Calculated properties

FeK2IO6 [R-3m, rhombohedral] / r²SCAN+U / volume per atom: 13 A^3/atom
CuZn2AlTe4 [I-42m] / r²SCAN+rVV10 / volume per atom: 28 A^3/atom
Al6Pd3Ce [P6/mmm, hexagonal] / PBE / volume per atom: 17 A^3/atom
Rb2AgAsS4 [P-1] / r²SCAN+rVV10 / volume per atom: 27 A^3/atom
Lu3PbC [Pm-3m] / r2SCAN / volume per atom: 21 A^3/atom
Fe5Na2O8 [P-4, tetragonal] / r2SCAN / volume per atom: 13 A^3/atom
VCs3Se4 [P2_1/m, monoclinic] / PBE / volume per atom: 42 A^3/atom
AlKO2 [I-42d, tetragonal] / HSE06 / volume per atom: 14 A^3/atom; vs experiment: AlKO2 (Pbca): volume 14.35 Å³/atom (diffraction)
RbClO3 [R3m] / r2SCAN / volume per atom: 17 A^3/atom; vs experiment: volume 17.51 Å³/atom (diffraction)
VTcF6 [Fm-3m] / r²SCAN+U / volume per atom: 16 A^3/atom
Al2Co2Lu [P-3m1, trigonal] / r2SCAN / volume per atom: 16 A^3/atom
Mg2SiSe4 [Pmn2_1, orthorhombic] / HSEsol / volume per atom: 26 A^3/atom
LuOHBr2 [P2_1/m, monoclinic] / r²SCAN+D4 / volume per atom: 20 A^3/atom
VCrAlO7 [P1, triclinic] / r2SCAN / volume per atom: 12 A^3/atom
Hg3Te2Br2 [C2] / optB86b-vdW / volume per atom: 33 A^3/atom; vs experiment: Hg3Te2Br2 (I213): volume 31.01 Å³/atom (diffraction)
CaMgPoTe [I212121] / HSEsol / volume per atom: 39 A^3/atom
TiTlCl3 [C2/c, monoclinic] / r²SCAN+U+rVV10 / volume per atom: 25 A^3/atom
Ir2YB2 [Fddd, orthorhombic], nonmagnetic calculation / r2SCAN / volume per atom: 15 A^3/atom; vs experiment: Ir2YB2 (Fddd): volume 14.40 Å³/atom (diffraction)
Co4LaSi2B2 [P-4, tetragonal] / PBE / volume per atom: 13 A^3/atom
RhScLu2C4 [C2/m, monoclinic] / r2SCAN / volume per atom: 12 A^3/atom
BaMgZnBi2 [P3m1] / r2SCAN / volume per atom: 33 A^3/atom
H2SO4 [C2/c, monoclinic] / PBE / volume per atom: 14 A^3/atom
HfTmS [Pnma, orthorhombic] / r2SCAN / volume per atom: 22 A^3/atom
SnRhSrF [P4/nmm, tetragonal] / r2SCAN / volume per atom: 21 A^3/atom
NiScAs [P-62m, hexagonal] / r2SCAN / volume per atom: 15 A^3/atom
ScHfIr8 [P4/m] / r2SCAN / volume per atom: 15 A^3/atom
Y2MgPd2 [P4/mbm] / PBE / volume per atom: 23 A^3/atom
Sc4YSi3 [P1, triclinic] / PBE / volume per atom: 21 A^3/atom
VNaP2S6 [P2/c, monoclinic] / r2SCAN / volume per atom: 24 A^3/atom
RuLa2LiO6 [R-3, rhombohedral] / r²SCAN+rVV10 / volume per atom: 12 A^3/atom; vs experiment: RuLa2LiO6 (P21/c): volume 12.20 Å³/atom (diffraction)
FeSrO2F [P4/mmm, tetragonal] / r2SCAN / volume per atom: 12 A^3/atom
ThCs2F6 [Fm-3m, cubic] / r2SCAN / volume per atom: 24 A^3/atom